Calculated properties

DFT-PBEsol predicts that PdSeS (P213) has a computed energy band gap of 0.00 eV. Measurements on PdSeS (alloy, Pbca) find a band gap of 0.65 eV.
PBE0@PBE gives the (0001) face of β-trisilicon tetranitride (d_slab = 7.3 Å) a computed E_g (direct) of 4.041 eV. In experiments on bulk Si3N4 (cubic spinel, Fd-3m), the band gap is 4.8 eV (powder, soft X-ray absorption and emission spectroscopy).
DFT-PBE gives CdHgZnTe3 (Imm2) a polycrystalline shear modulus in the Voigt-Reuss-Hill approximation of 15.16 GPa and an E_Hill of 40.06 GPa.
HSE06@PBE gives the (010) face of InGaAl2N4 (Cm) (d_slab = 6.4 Å) a computed energy band gap of 2.76 eV.
revPBE+D3(BJ) predicts that the (10-10) surface of LiAgF2 (R-3m) (4.3 Å film) (remark: doubtful: it includes the strain energy of another functional's geometry) has a surface energy per unit area of 1.09 J m-2.
DFT (LDA) gives ordered W0.75Mo0.25O2 (Imm2) a computed energy band gap of 0.69 eV.
DFT-PBE predicts that a two-dimensional (2D) nanosheet of ZrSn2Se6 (C2/m) (2L) has a computed E_g (direct) of 0.604 eV.
DFT-PBE predicts that Ba4Zr2SnPbO12 (I4/mmm) (remark: doubtful) has an orientationally averaged effective hole mass (harmonic average) of 1.335 m₀.
PET-OMat-S+D3(BJ) (machine-learned potential) predicts that a two-dimensional (2D) nanosheet of CdI2-type magnesium dibromide (3L) has an energy of cleavage of 0.21 J m-2.
rSCAN predicts that a sheet of orthorhombic GeS (Pnma) (1 layer) has an electron affinity (EA) of 3.33 eV. As measured, GeS (Pnma) has an electron affinity of 4.11 eV (photoemission ionisation energy minus band gap).
optB88-vdW gives BaAlSi (P-6m2) an electronic density of states near the Fermi level (within about 0.4 eV) of 0.537 states/eV per atom.
DFT-PBE gives W2MoSi6 (C2/m) an atomic volume of 13.7 Å³/atom.
DFT-PBE gives ordered In0.2Ga0.8As (Imm2) (remark: without LO-TO splitting) a highest optical phonon frequency at Γ of 249 cm⁻¹.
DFT-PBEsol gives the (100) face of orthorhombic nickel monogermanide (d_slab = 7.9 Å) a vacuum work function of 4.69 eV.
PBE+D3(BJ) predicts that trigonal elemental selenium (P3221) has a lattice constant a of 4.061 Å and a c of 5.131 Å. In experiments on it, a = 4.366, c = 4.954 Å (powder, X-ray diffraction reference card).
DFT-r2SCAN gives Si4C (R3m) an atomic volume of 15.9 Å³/atom.
LAK predicts that the (100) surface of alpha-PbO2-type GeO2 (Pbcn) (8.6 Å film) has a computed energy band gap of 2.61 eV. Experiment gives bulk GeO2 (rutile, P42/mnm) a band gap of 4.68 eV (10 K, optical absorption).
DFT-r2SCAN predicts that KNaGe7 (P3m1) (remark: doubtful: it includes the strain energy of another functional's geometry) has an E_form of 0.10 eV atom⁻¹.
mBJ predicts that tin on the phosphorus site (SnP) in TaPO5 (C2/c) (on 1 of 4 sublattice sites) has a M_tot per cell of 1 μB and a largest local spin magnetic moment μ_spin of 0.781 μB.
DFT (LDA) gives a two-dimensional (2D) nanosheet of MoPBr (P63mc) (number of layers: 1) (remark: doubtful) a valence band maximum below the vacuum level of 6.30 eV.
DFT (LDA) gives a two-dimensional (2D) nanosheet of WSeTe (P-3m1) (3L) (remark: doubtful) an electron affinity (EA) of 4.42 eV.
DFT-PBE gives the (11-20) face of ordered Ga0.5Al0.5N (R-3m) (d_slab = 5.8 Å) a vacuum work function of 4.72 eV.
PBE+D3 gives CsNa4Ba (P-6m2) (remark: doubtful: it includes the strain energy of another functional's geometry) an E_form of 0.02 eV atom⁻¹.
DFT (LDA) gives the (110) face of zinc-blende gallium bismide (F-43m) (d_slab = 8.9 Å) a valence band maximum below the vacuum level of 4.09 eV.
SCAN predicts that SnPbSeTe (P4/nmm) (remark: doubtful) has a computed energy separation between the highest filled and lowest empty states of 0.119 eV.
PBE+D3(BJ) predicts that a two-dimensional (2D) nanosheet of NbWTe4 (Cm) (2L) has an average nearest-neighbor distance ⟨d_NN⟩ of 2.728 Å, a thickness d from the bottommost to the topmost atom of 10.54 Å and an average layer-to-layer distance of 6.710 Å.
DFT-PBEsol predicts that GaBi2AlO6 (R3) has a lattice constant a of 5.438 Å, a c of 13.44 Å, a crystal density of 8.836 g cm⁻³, an average nearest-neighbor distance ⟨d_NN⟩ of 1.996 Å, a mean interatomic distance between bismuth and its 6 nearest neighbouring atoms of 2.399 Å and a mean interatomic distance between gallium and its 6 nearest neighbouring atoms of 1.997 Å.
DFT-PBEsol gives a neutral hafnium self-interstitial (Hf_i) in CaHfO2F2 (R3m) (simulation box of 24 atoms) (remark: doubtful) a computed energy separation between the highest filled and lowest empty states of 0.818 eV.
PET-OMat-S (machine-learned potential) predicts that Sb substituting for Mo in a sheet of MoS2 (1 in 12) has an energy of substitution of 5.10 eV.
PBE0 predicts that wurtzite zinc telluride (P63mc) has a computed largest E_g near the Fermi energy of 3.124 eV and a computed energy separation between the highest filled and lowest empty states of 3.124 eV. Experiment gives ZnTe (P63mc) a band gap of 2.3 eV (nanostructure, micro-photoluminescence of single nanowires at room temperature).
DFT-PBE gives Ga3AlP3As (R3m) a lattice constant a of 3.933 Å and a c of 38.56 Å.
DFT-PBE gives manganese on the bismuth site (MnBi) in a sheet of BiSbSe3 (14.3% Mn doping) a M_tot per cell of 4 μB and a largest local spin magnetic moment μ_spin of 3.727 μB.